DFT results

LDA gives wurtzite boron phosphide (+3% uniaxial strain along [11-20]) a frequency of the lowest Γ-point optical mode (negative values denote imaginary frequencies) of 210.3 cm^-1.
r2SCAN predicts that Hf4CN3 (space group Pm-3m) (+1% biaxial strain in the (001) plane) has a theoretical density of 13.40 g/cm³, an average nearest-neighbor distance of 2.261 angstrom, a smallest first-neighbour distance of nitrogen of 2.261 angstrom, a longest N–X distance (X = first-shell neighbor) of 2.294 angstrom and a lattice strain perpendicular to the (001) planes of -0.413 %.
PBE predicts that MnNiC$_{2}$O$_{6}$ (space group No. 148) (on the lattice of CoNiC2O6) has an average nearest-neighbor distance of 1.457 angstrom and an average distance from the Mn site to its 6 nearest neighbors of 2.149 angstrom.
GFN1-xTB (tight binding) predicts that CuPt-ordered InGaP$_{2}$ (+2% biaxial strain in the (0001) plane) has a volume of 24.8 A^3/atom.
MACE-MPA-0 (machine-learned potential) predicts that Cd$_{6}$S$_{5}$Se (space group No. 164) has a K$_{0}$ of 68 GPa.
PET-OMat-S (machine-learned potential) gives Li$_{3}$Co$_{2}$NiO$_{6}$ (space group No. 12) (+1.6% biaxial strain in the (001) plane, other dimensions held) a strain-induced change in total energy of 3.868 meV per atom and an average in-plane stress (σ$_{xx}$ + σ$_{yy}$)/2 (tensile > 0) of 4.435 GPa.
r2SCAN+rVV10 predicts that KLaTi$_{2}$O$_{6}$ (space group No. 38) (+1.2% shear strain between [001] and [100]) has a calculated smallest direct gap of 2.917 eV.
SevenNet-l3i5 (machine-learned potential) predicts that sulphur dioxide (SO$_{2}$) (space group No. 92) has a volume of 27.7 A^3/atom. In the lab, SO2 (Aea2) shows a volume of 18.45 Å³/atom (143 K, diffraction).
PBEsol gives ScZnInO$_{4}$ (space group No. 160) (+1.5% biaxial strain in the (0001) plane) a unit-cell parameter a of 3.452 angstrom, a lattice constant c of 26.08 angstrom, a theoretical density of 5.354 g/cm³, an average nearest-neighbor distance of 2.040 angstrom, a smallest first-neighbour distance of indium of 2.219 angstrom and a longest In–X distance (X = first-shell neighbor) of 2.252 angstrom.
PBEsol predicts that TiGe (space group P63/mmc) has a density of states N(E) averaged over approximately E$_{F}$ ± 0.2 eV of 0.301 states/eV per atom.
PBE gives Hf2ZrSiO8 (space group Cm) (at 2.5 GPa) (remark: doubtful) an effective mass of electrons of 3.14 m0.
HSE06@PBE predicts that a freestanding sheet of germanium monosulfide (GeS) has an IP of 4.93 eV.